CoCrI4 [Pc] / r2SCAN+U+rVV10 (remark: the magnetic order is undecided) / maximum magnetic moment on an individual atom 3.73 μ_B / μ_0M 0.06 T / ferromagnetic stabilization energy relative to the lowest competing magnetic order -10 meV per magnetic atom
KNi5Sb2 [R-3m] / r2SCAN+rVV10 (remark: the magnetic order is undecided) / maximum magnetic moment on an individual atom 0.33 μ_B / μ_0M 0.07 T / absolute value of the spin polarization at E_F 14 % / ferromagnetic stabilization energy relative to the lowest competing magnetic order 0.0 meV per magnetic atom
LaCrSb2 [P4/nmm] / PBE / maximum magnetic moment on an individual atom 3.38 μ_B / μ_0M 0.00 T / absolute value of the spin polarization at E_F 0.0 % / ferromagnetic stabilization energy relative to the lowest competing magnetic order -368 meV per magnetic atom
Ti2Nb2As3 [I213] / r2SCAN (remark: the magnetic order is undecided) / maximum magnetic moment on an individual atom 0.52 μ_B / μ_0M 0.15 T / absolute value of the spin polarization at E_F 1 % / ferromagnetic stabilization energy relative to the lowest competing magnetic order 2 meV per magnetic atom
La3Cr3O8 [Pmmm] / r2SCAN / maximum magnetic moment on an individual atom 2.40 μ_B / μ_0M 0.00 T / absolute value of the spin polarization at E_F 0.0 % / ferromagnetic stabilization energy relative to the lowest competing magnetic order -138 meV per magnetic atom
Mn4PtAu [P4/mmm] / r2SCAN / maximum magnetic moment on an individual atom 3.98 μ_B / μ_0M 0.00 T / absolute value of the spin polarization at E_F 0.0 % / ferromagnetic stabilization energy relative to the lowest competing magnetic order -365 meV per magnetic atom
Sr3Bi2Fe2O9 [Fmm2] / r2SCAN / maximum magnetic moment on an individual atom 3.56 μ_B / μ_0M 0.01 T / absolute value of the spin polarization at E_F 49 % / ferromagnetic stabilization energy relative to the lowest competing magnetic order -262 meV per magnetic atom
GdAu2 [Pnma] / r2SCAN / maximum magnetic moment on an individual atom 7.09 μ_B / μ_0M 1.31 T / absolute value of the spin polarization at E_F 12 % / ferromagnetic stabilization energy relative to the lowest competing magnetic order 2 meV per magnetic atom
Mn9O10 [P2] / r2SCAN+U / maximum magnetic moment on an individual atom 4.03 μ_B / μ_0M 0.00 T / ferromagnetic stabilization energy relative to the lowest competing magnetic order -103 meV per magnetic atom
SrMnGeSi [I-4m2] / r2SCAN / maximum magnetic moment on an individual atom 3.87 μ_B / μ_0M 0.00 T / absolute value of the spin polarization at E_F 4 % / ferromagnetic stabilization energy relative to the lowest competing magnetic order -167 meV per magnetic atom
LiMoO2 [Pmmn] / r2SCAN+U / maximum magnetic moment on an individual atom 1.65 μ_B / μ_0M 0.00 T
Ce3PbP [Pm-3m] / PBE / maximum magnetic moment on an individual atom 0.70 μ_B / μ_0M 0.19 T / absolute value of the spin polarization at E_F 52 % / ferromagnetic stabilization energy relative to the lowest competing magnetic order 10 meV per magnetic atom
ScFe3B2 [P6/mmm] / r2SCAN / maximum magnetic moment on an individual atom 1.88 μ_B / μ_0M 0.85 T / absolute value of the spin polarization at E_F 54 % / ferromagnetic stabilization energy relative to the lowest competing magnetic order 22.2 meV per magnetic atom
Mn5O8 [C2/m] / PBE+U / maximum magnetic moment on an individual atom 4.13 μ_B / μ_0M 1.53 T / ferromagnetic stabilization energy relative to the lowest competing magnetic order 15 meV per magnetic atom; vs measured: ordered moment 2.4 μB (for Mn, 9 K, neutron powder diffraction)
Co9H [Immm] / r2SCAN / maximum magnetic moment on an individual atom 1.98 μ_B / μ_0M 1.92 T / absolute value of the spin polarization at E_F 66 % / ferromagnetic stabilization energy relative to the lowest competing magnetic order 180 meV per magnetic atom
Li3FeO4 [Pmn21] / r2SCAN+U / maximum magnetic moment on an individual atom 2.37 μ_B / μ_0M 0.00 T / ferromagnetic stabilization energy relative to the lowest competing magnetic order -2 meV per magnetic atom
Nd2Tl [P63/mmc] / PBE (remark: 4f moments left out) / maximum magnetic moment on an individual atom 0.28 μ_B / μ_0M 0.10 T / absolute value of the spin polarization at E_F 38 % / ferromagnetic stabilization energy relative to the lowest competing magnetic order 5 meV per magnetic atom
FeCrO4(OH) [P-1] / r2SCAN+U / maximum magnetic moment on an individual atom 3.98 μ_B / μ_0M 0.00 T / ferromagnetic stabilization energy relative to the lowest competing magnetic order -103 meV per magnetic atom
Na2FeSnS4 [I-4] / r2SCAN / maximum magnetic moment on an individual atom 3.32 μ_B / μ_0M 0.23 T / ferromagnetic stabilization energy relative to the lowest competing magnetic order 4 meV per magnetic atom
Na2OsVO6 [P21/c] / r2SCAN / maximum magnetic moment on an individual atom 0.73 μ_B / μ_0M 0.00 T / absolute value of the spin polarization at E_F 0.0 % / ferromagnetic stabilization energy relative to the lowest competing magnetic order -101.4 meV per magnetic atom
LiMg5Mn2Se8 [I-4m2] / r2SCAN / maximum magnetic moment on an individual atom 4.14 μ_B / μ_0M 0.26 T / absolute value of the spin polarization at E_F 100 % / ferromagnetic stabilization energy relative to the lowest competing magnetic order 11.4 meV per magnetic atom
GdCrReB6 [Imm2] / r2SCAN / maximum magnetic moment on an individual atom 6.96 μ_B / μ_0M 0.89 T / absolute value of the spin polarization at E_F 16 % / ferromagnetic stabilization energy relative to the lowest competing magnetic order -2 meV per magnetic atom
ZnVF4 [Cmmm] / r2SCAN+U / maximum magnetic moment on an individual atom 2.28 μ_B / μ_0M 0.00 T / ferromagnetic stabilization energy relative to the lowest competing magnetic order -15 meV per magnetic atom
KCuCoSe2 [Cccm] / r2SCAN+rVV10 / maximum magnetic moment on an individual atom 2.17 μ_B / μ_0M 0.00 T / ferromagnetic stabilization energy relative to the lowest competing magnetic order -97 meV per magnetic atom
SrRu3B2 [P6/mmm] / r2SCAN / maximum magnetic moment on an individual atom 0.46 μ_B / μ_0M 0.23 T / absolute value of the spin polarization at E_F 48 % / ferromagnetic stabilization energy relative to the lowest competing magnetic order 1 meV per magnetic atom
MgFe2TiO6 [R3] / r2SCAN+U / maximum magnetic moment on an individual atom 3.98 μ_B / μ_0M 0.00 T / ferromagnetic stabilization energy relative to the lowest competing magnetic order -9.2 meV per magnetic atom
MnCuAl2 [P4/mmm] / r2SCAN / maximum magnetic moment on an individual atom 3.05 μ_B / μ_0M 0.00 T / absolute value of the spin polarization at E_F 0.0 % / ferromagnetic stabilization energy relative to the lowest competing magnetic order -22 meV per magnetic atom
GaCrSe2 [Fd-3m] / PBE / maximum magnetic moment on an individual atom 2.99 μ_B / μ_0M 0.43 T / absolute value of the spin polarization at E_F 68 % / ferromagnetic stabilization energy relative to the lowest competing magnetic order 5 meV per magnetic atom
AgCoF6 [P-1] / r2SCAN+U / maximum magnetic moment on an individual atom 3.03 μ_B / μ_0M 0.23 T / ferromagnetic stabilization energy relative to the lowest competing magnetic order 35 meV per magnetic atom
LiMnO2 [Cm] / r2SCAN+U+rVV10 / maximum magnetic moment on an individual atom 3.27 μ_B / μ_0M 0.00 T / ferromagnetic stabilization energy relative to the lowest competing magnetic order -48 meV per magnetic atom; vs measured: LiMnO2 (Pmmn): ordered moment 3.69 μB (for Mn, at 11 K, by neutron diffraction, on a powder)
Li4VO2F3 [C2/m] / r2SCAN+U / maximum magnetic moment on an individual atom 1.47 μ_B / μ_0M 0.00 T / ferromagnetic stabilization energy relative to the lowest competing magnetic order -54 meV per magnetic atom
Fe3Si [P63/mmc] / r2SCAN / maximum magnetic moment on an individual atom 2.51 μ_B / μ_0M 1.82 T / absolute value of the spin polarization at E_F 17 % / ferromagnetic stabilization energy relative to the lowest competing magnetic order 51 meV per magnetic atom; vs measured: Fe3Si (DO3 ordered, Fm-3m): ordered moment 1.35 μB (for Fe, polarized neutron diffraction); Fe3Si (Fm-3m): saturation magnetisation 1.24 T